formula, space group, case, theory, remark, result, lab value
PdSSe, "P21/c, #14", -1.6% biaxial strain in the (010) plane, DFT (PBEsol), doubtful: the gap is so narrow that the bands may be inverted, effective mass of electrons 0.43 m_0, -
In2LaN3, "P-3m1, #164", -, PET-OMAD-S (machine-learned potential), -, heat of formation -0.29 eV atom⁻¹, -
SSeW, "R3m, #160", -, optB88-vdW, -, average volume per atom 19.7 Å3/atom, -
HfNbSe4, "P2/m, #10", -, r²SCAN+D3(BJ), -, electronic density of states near the Fermi level (within about 0.2 eV) 0.408 states/eV per atom, -
Ca2O8TeW, "I-4, #82", "-3% biaxial strain in the (100) plane, other dimensions held", DFT (r2SCAN), doubtful, strain energy per atom 16.74 meV per atom, -
VCoB2, I-4m2, on the lattice of MnCoB2, DFT (r2SCAN), -, electronic density of states near the Fermi level (within about 0.2 eV) 0.400 states/eV per atom, -
rhombohedral bismuth ferrite, -, -, DFT (PBE), not the ground state, electronic density of states near the Fermi level (within about 0.2 eV) 0.603 states/eV per atom; spin polarization around the Fermi energy -56.83 %; largest on-site spin moment 3.358 μ_B, "ordered moment 3.9 μB (for Fe, give or take 0.2, including the spin that spreads onto neighbouring oxygen, at 5 K, by inelastic neutron scattering, on a single crystal)"
GaNbSe4, P2/m, -, PBE+D3(BJ), -, avg. NN distance at the Se site (3 neighbors) 2.598 Å, -
Si5Sn, "P3m1, #156", -1% biaxial strain in the (0001) plane, DFT (PBE), -, strain energy per atom 2.509 meV per atom; average in-plane stress (tensile positive) -1.743 GPa, -
HfSSe, Pm, "-1.5% biaxial strain in the (001) plane, other dimensions held", PBE+D3(BJ), -, nearest-neighbor distance averaged over all atoms 2.564 Å; smallest first-neighbour distance of selenium 2.636 Å; maximum first-shell bond length around selenium 2.661 Å, -
Y2Ni3PCl, R3m, -, DFT (PBE), -, average volume per atom 17.6 Å3/atom, -
PtNiS2, Pmmm, +3% biaxial strain in the (001) plane, SCAN, doubtful, electronic density of states near the Fermi level (within about 0.2 eV) 0.075 states/eV per atom, -
AlBNSb, "Pmm2, #25", -, PET-MAD-S 1.6 (machine-learned potential), -, frequency of the lowest Γ-point optical mode (negative values denote imaginary frequencies) 120.5 cm⁻¹, -
HfO8Zr3, "I-42m, #121", -, HSE06@PBE, -, calculated band gap Eg 6.20 eV, -
LaO9Y5, "Cm, #8", "+1.6% biaxial strain in the (001) plane, other dimensions held", DFT (PBE), -, calculated band gap Eg 3.90 eV, -
GeSi, "P3m1, #156", -, Tersoff (force field), -, Hill shear modulus 55.53 GPa; Hill Young's modulus EH 137.1 GPa; elastic stiffness coefficient c11 165.4 GPa; elastic stiffness coefficient c12 53.46 GPa; elastic stiffness coefficient c13 40.42 GPa; elastic stiffness coefficient c33 176.0 GPa, -
Ge4O16Si2SnZr, "Cm, #8", -, rigid-ion Morse (force field), -, average volume per atom 9.8 Å3/atom, -
NiPdSe2Te2, "P2/m, #10", -, PET-OMat-S (machine-learned potential), -, Hill shear modulus 20.41 GPa; Hill Young's modulus EH 53.92 GPa, -
AlIn2N4Y, "Ama2, #40", -, DFT-LDA, -, effective mass of electrons 0.14 m_0, -
SeTe7W4, "P3m1, #156", -1% uniaxial strain along [1-100], HSE06@PBE, -, calculated band gap Eg 0.99 eV, -
Cd2RhV, "Fm-3m, #225", -, DFT (PBE), doubtful, D_calc 9.303 g/cc; nearest-neighbor distance averaged over all atoms 2.800 Å; lattice parameter a 6.466 Å; avg. NN distance at the V site (8 neighbors) 2.800 Å, -
Br3IMg2, "P3m1, #156", -1.5% uniaxial strain along [11-20], HSE06@PBE, -, calculated band gap Eg 3.89 eV, -
Hf3Ta2, "P3m1, #156", -, DFT-LDA, doubtful: it includes the strain energy of another functional's geometry, heat of formation 0.21 eV atom⁻¹, -
MoSi4TaTi2, "Pmm2, #25", +1.5% biaxial strain in the (001) plane, PET-OMAD-S (machine-learned potential), -, average volume per atom 14.9 Å3/atom, -
Al4As2NSb, "Pm, #6", -, DFT (PBE), -, mean first-shell distance at the Al site 2.252 Å, -
wurtzite gallium nitride, "P63mc, #186", on the lattice of AlN, DFT (PBE), -, "elastic stiffness coefficient c33 450.5 GPa; elastic stiffness coefficient c44 90.76 GPa; Poisson's ratio (Voigt–Reuss–Hill average) 0.323; speed of sound (longitudinal, polycrystalline) 7.822 km/s; transverse elastic wave velocity in the polycrystal 4.002 km/s; Debye characteristic temperature from elastic data 607.1 K", "unstrained GaN (P63mc): C44 105 GPa (single crystal, 300 K), Poisson's ratio 0.183 (298 K), longitudinal speed of sound 7.8 km/s (from the single-crystal elastic constants), transverse speed of sound 4.444 km/s (single crystal, average of measured single-crystal elastic constants); unstrained GaN (wurtzite, P63mc): C33 398 GPa, Debye temperature 636 K (0 K, from elastic constants, derived from measured elastic constants)"
IrK2MoO6, "P4/mmm, #123", -, AM05, -, electronic density of states near the Fermi level (within about 0.2 eV) 0.414 states/eV per atom; spin polarization around the Fermi energy 11.58 %; largest on-site spin moment 0.419 μ_B, -
InSe (indium monoselenide), -, 2D sheet, DFT (PBE), doubtful, hole effective mass (harmonic mean over directions) 3.642 m_0, -
CrN2Zr, "P-6m2, #187", -, MS2, not the ground state, net magnetization 0.73 Bohr magnetons per atom, -
KLiMn3O6, C2, at 8 GPa, PBE+U, -, effective mass of electrons 2.07 m_0, -
LiGaSe2 (lithium gallium selenide), "Cm, #8", -, optB86b-vdW, doubtful: it includes the strain energy of another functional's geometry, relative energy E_rel (reference: I-42d ordering) 102.0 meV per atom, -
cristobalite-like germanium diselenide, "I-42d, #122", "-2.4% uniaxial strain along [100], other dimensions held", DFT (PBEsol), -, hole effective mass (harmonic mean over directions) 0.362 m_0; strain energy per atom 1.935 meV per atom; uniaxial stress σ (positive in tension) -0.914 GPa, -